Computed values

Crystal	Symmetry	System	Method	Mean atomic volume [Å³ per atom]	observed
Hf3Ru2Ga	P4/mmm	-	HSE06	17.4	-
Pb6HgS6Se	R3m	-	r²SCAN+rVV10	32.9	-
alpha-Ti	-	-	PET-OMat-S (machine-learned potential)	17.3	volume 17.66 Å³/atom (diffraction)
Cs2PoBrCl5	I4mm	+3% biaxial strain in the (100) plane	PET-MAD-S 1.6 (machine-learned potential)	35.4	-
CuC2NH2Br	P-1	-	PET-MAD-S 1.6+D3(BJ) (machine-learned potential)	13.3	volume 13.89 Å³/atom (120 K, diffraction)
Mg2CdHg4Te7	R3m	-	PBEsol	34.1	-
Li2SiSSe2	Cmc21	-	PET-OMAD-S (machine-learned potential)	21.4	-
In5P3As2	Imm2	-	optB88-vdW	27.6	-
B7AlN8	P3m1	-	r²SCAN	6.4	-
ordered Sn0.125Si0.875	R3	+4.5% isotropic strain within the (0001) plane	PBEsol	20.4	-
ordered SrSnAs0.25P0.75	Cm	-	MACE-MPA-0 (machine-learned potential)	29.0	-
ScCuSi	P63/mmc	-1.6% isotropic strain within the (0001) plane	PET-MAD-S 1.6 (machine-learned potential)	15.6	-
V2Cr3	I4/mmm	-	HSE06	11.7	-
ordered InP0.75As0.25	P3m1	+0.8% axial strain in the [0001] direction	PET-MAD-S 1.6 (machine-learned potential)	26.5	-
CrRh	Pmma	-	LDA	12.1	-
half-Heusler ZrNiGe	F-43m	-	r²SCAN	16.7	-
CaCd2Al2Se6	P1	-	PET-OMAD-S (machine-learned potential)	28.0	-
In2S	Cmcm	-	PET-OMat-S (machine-learned potential)	26.3	-
InTaO4	Cmmm	-	HSE06	12.4	InTaO4 (P2/c): volume 11.98 Å³/atom (diffraction)
PtS2	P63mc	+0.8% isotropic strain within the (0001) plane	rev-vdW-DF2	19.3	unstrained PtS2 (P-3m1): volume 18.26 Å³/atom (diffraction)
AlB2-type ZrB2	-	-1.6% axial strain in the [1-100] direction	LAK	10.3	unstrained ZrB2 (P6/mmm): volume 10.18 Å³/atom (diffraction)
BaZrCo2	P4/mmm	-	PBEsol	18.9	-
tetragonal HfO2	-	+1.2% isotropic strain within the (100) plane	PBEsol	11.1	unstrained HfO2 (P21/c): volume 11.53 Å³/atom (diffraction)
TiPdAuIn	F-43m	-	PBEsol	16.8	-
corundum-type Ti2O3	-	-	PBEsol	10.2	volume 10.44 Å³/atom (diffraction)
C7Si	R3m	-	r²SCAN+SOC	6.8	-
KRb4CuO2Se	P4/mmm	-	r²SCAN	30.6	-
Y3Mg2Al	P4/mmm	-	SevenNet-l3i5 (machine-learned potential)	26.1	-
LaZn4	I4/mmm	-	HSE06	19.5	LaZn4 (Cmcm): volume 20.01 Å³/atom (296 K, diffraction)
Al7N4Sb3	R3m	-	PBEsol	16.3	-
Cs2TiSe3	Cmcm	+2% isotropic strain within the (010) plane	PBEsol	34.5	-
Mg2Zn4SeTe5	P3m1	-	PET-OMAD-S (machine-learned potential)	28.7	-